Calculated properties

crystal, symmetry, case, method, remark, result, measured
IrCo₆Pt₅, "Cmmm, orthorhombic", -, N12, -, density of states within about 0.4 eV of the Fermi level 1.335 states/eV per atom; spin polarisation near the Fermi level -41.99 %; largest spin moment on one atom 1.750 μB, -
Pd₃Si, "Pm3̄m, cubic", -, rev-vdW-DF2, -, elastic constant C44 84.50 GPa; Poisson's ratio (Hill average) 0.344; longitudinal speed of sound in a polycrystal 5.243 km/s; transverse speed of sound in a polycrystal 2.558 km/s; elastic Debye temperature 352.6 K, -
ScRhGe, P-62m, "+1.6% uniaxial strain along [11-20], other dimensions held", DFT-HSE06, -, calculated band gap 0.00 eV, -
ZnPo, P63mc, -, DFT-PBEsol, -, volume 31.0 Å³ per atom, ZnPo (F-43m): volume = 31.39 Å³/atom (diffraction)
HfZrO₄, "P4̄m2, tetragonal", "under biaxial strain of +2.4% in the (001) plane, other dimensions fixed", DFT-r2SCAN, -, "energy relative to the unstrained cell 22.72 meV/atom; mean in-plane stress, positive in tension 13.63 GPa", -
Ni₆ZnIn, "P6̄m2, hexagonal", FM, WC, -, density of states within about 0.2 eV of the Fermi level 1.204 states/eV per atom; spin polarisation near the Fermi level -46.59 %; largest spin moment on one atom 0.255 μB, -
Pd₂Zn₃, "P3̄m1, trigonal", +3% biaxial strain parallel to (0001), DFT-r2SCAN, -, "density of states within about 0.2 eV of the Fermi level 0.342 states/eV per atom; energy relative to the unstrained cell 16.26 meV/atom; mean in-plane stress, positive in tension 5.550 GPa", -
Pt5Ni7, Pmmm, -, MEAM (force field), -, shear modulus (Hill average) 76.21 GPa; Young's modulus (Hill average) 205.3 GPa; energy relative to the P2 structure 8.17 meV/atom; Poisson's ratio (Hill average) 0.347; longitudinal speed of sound in a polycrystal 4.642 km/s; transverse speed of sound in a polycrystal 2.249 km/s, -
Cd₂FeHgTe₄, "Pmm2, orthorhombic", -, DFT-PBEsol, -, formation energy -0.12 eV per atom, -
Cs2KRbTe6, Cm, -, MS0, -, volume 43.8 Å³ per atom, -
CBrN, "R3m, rhombohedral", -, r2SCAN+D3(BJ), -, bulk modulus 11 GPa, -
FeSi-type CrSi, -, -1.5% biaxial strain parallel to (111), BEEF-vdW, -, volume 11.8 Å³ per atom, unstrained CrSi (P213): volume = 12.33 Å³/atom (diffraction)
CaNiO₃, "Pm3̄m, cubic", -, MN15-L, -, spin polarisation near the Fermi level -75.11 %, -
LaTlSeTe, "P6̄m2, hexagonal", at the lattice parameters of YTlSeTe, PET-OMat-S (machine-learned potential), -, elastic constant C44 24.72 GPa; Poisson's ratio (Hill average) 0.318; longitudinal speed of sound in a polycrystal 3.207 km/s; transverse speed of sound in a polycrystal 1.658 km/s; elastic Debye temperature 173.5 K, -
Al₅As₃Se₃, "Pmm2, orthorhombic", at 1.5 GPa, mBJ, -, calculated band gap 1.89 eV, -
WOBr₄, "I4, tetragonal", "under biaxial strain of -2.25% in the (001) plane, other dimensions fixed", r2SCAN+rVV10, -, "hole mass (harmonic mean over directions) 0.724 m_e; energy relative to the unstrained cell 3.479 meV/atom; mean in-plane stress, positive in tension -0.952 GPa", -
Br, Cmce, at 2 GPa, HSE06+D3, -, lattice constant a 6.587 Å; lattice constant b 4.180 Å; lattice constant c 8.540 Å; density 4.514 g/cm³; mean distance to the nearest neighbour 2.308 Å; shortest distance from Br to its first shell of neighbours 2.308 Å, "Br (Cmce): a = 6.598, b = 4.493, c = 8.701 Å (80 K, diffraction, on the paper's own axes); Br2 (orthorhombic, Cmce) at ambient pressure: density = 4.05 g/cm³ (123 K)"
As2Te3, -, sheet, DFT-PBEsol, -, ionization energy 4.73 eV, -
NbMoWReSe₈, "Pmm2, orthorhombic", +0.75% biaxial strain parallel to (010), HSE06+D3(BJ), -, calculated band gap 0.00 eV, -
Y₄N₂STeSe, "P1̄, triclinic", "P1̄ ordered phase, 60% dissimilar pairs", DFT-HSE06, -, density 4.972 g/cm³; mean distance to the nearest neighbour 2.406 Å; lattice constant a 7.044 Å; lattice constant b 7.914 Å; lattice constant c 8.013 Å, -
CdBeSeTe, R3m, -, PBEsol+D3(BJ), -, formation energy -0.26 eV per atom, -
CoI₃, "C2/m, monoclinic", -0.8% strain applied along the [010] axis, DFT (LDA), doubtful, electron effective mass 0.97 electron masses, -
HfSe₃, "P2₁/m, monoclinic", -, r2SCAN+D3(BJ), -, median energy of the optical transitions 4.476 eV, -
HfTi₃C₂N₂, "R3̄m, rhombohedral", -, DFT-PBEsol, -, lowest optical phonon at the zone centre (negative if imaginary) 129.2 cm⁻¹, -
Cd₂MnPN₄, "Fmm2, orthorhombic", -, DFT-HSE06, -, formation energy -0.08 eV per atom, -
AuInO₂, "R3̄m, rhombohedral", -, DFT-PBEsol, -, volume 14.7 Å³ per atom, -
TiNb5Ir2, P-4m2, -, DFT-HSE06, doubtful: it includes the strain energy of another functional's geometry, formation energy -0.61 eV per atom, -
CH₃BrClF, "Pnma, orthorhombic", -, HSE06+D3(BJ), doubtful, electron effective mass 2.48 electron masses, -
Y₃MoS₆, "R3̄, rhombohedral", -, DFT-HSE06, not the ground state, magnetic moment 0.30 μB per atom, -
MnPd₂Li, "Fm3̄m, cubic", -, DFT (LDA), -, magnetic moment 1.08 μB per atom, -
MoFe₂Ge, "Ama2, orthorhombic", -, mBEEF, -, density of states within about 0.2 eV of the Fermi level 0.685 states/eV per atom; spin polarisation near the Fermi level -10.31 %; largest spin moment on one atom 2.863 μB, -
Cs2SrF4, I4/mmm, -, r2SCAN+D4, doubtful, hole mass (harmonic mean over directions) 4.654 m_e, -